Simulation summary

r2SCAN predicts that Ti16N15 (Im-3m) (no spin) has a formation energy of -1.91 eV per atom.

RPA, on RPBE's structures gives Th$_{2}$Mo$_{2}$C$_{3}$ (31$\bar{1}$) (C2/m) an adsorption energy of CO in the RPA of -1.59 eV.

r2SCAN gives Ir4BiBa5O18 (P1) a volume of 15.6 Å³ per atom.

r2SCAN gives CaAu$_{6}$Ge$_{2}$ (P4/mmm) a formation energy of -0.26 eV per atom.

PBEsol predicts that ScNb$_{2}$Al$_{4}$ (301) (I4/mmm) has a work function of 3.94 eV.

r2SCAN gives dhcp Sm a volume of 34.1 Å³ per atom. Experiment gives Sm (R-3m) a volume of 33.12 Å³/atom (diffraction).

r²SCAN+D4 predicts that TbBr (0001) (R$\bar{3}$m) (remark: 4f levels left out) has an ionization energy of 4.68 eV.

r2SCAN gives Fe$_{5}$Ni$_{6}$Ga (123) (Immm) a work function of 4.88 eV.

r2SCAN predicts that ordered Ba$_{1.75}$Sr$_{1.25}$MoN$_{4}$ (001) (P2$_{1}$) has a surface energy of 0.91 J/m².

r²SCAN+rVV10 predicts that the (301) surface of InSnBi (Pnma) has a work function of 4.09 eV.

r²SCANh gives Mg8Cd3SnS12 (P1) a magnetic moment of 0.00 μB per atom.

r2SCAN predicts that the (101) surface of Sr3In2P4 (Pnnm) has a surface energy of 0.72 J/m².